Formula, Symmetry, Method, Remark, Result, observed
PbCdRb2Te4, "P42/mcm, No. 132", LDA, doubtful: it includes the strain energy of another functional's geometry, heat of formation -0.50 eV per atom, -
Al2Ca2O5, "Immm, No. 71", HSE06, -, calculated bandgap 3.79 eV, -
HgPt6Fe, "P4/mmm, No. 123", PBEsol, -, density of states within about 0.2 eV of the Fermi energy 0.826 states/eV per atom; spin polarization near the Fermi level -4.46 %; maximum atom-resolved spin moment 3.186 μ_B; element-resolved orbital moment for the most magnetic element 0.041 μ_B, -
Re3V4, "R-3m, No. 166", SG4, -, calculated bandgap 0.00 eV, -
NiCo2Mn, "P4/mmm, No. 123", LDA, not the ground state; doubtful, Debye temperature derived from elastic moduli 629.7 K, -
PbNaSb, "P63mc, No. 186", mTASK, -, conduction-band effective mass 0.25 m0, -
WCo5Si4, "P4/mmm, No. 123", PBEsol, -, bulk modulus B 245 GPa, -
CuAl2-type NiTa2, -, PET-OMat-S (machine-learned potential), -, volume per atom 15.6 Å³/atom, volume = 15.55 Å³/atom (diffraction)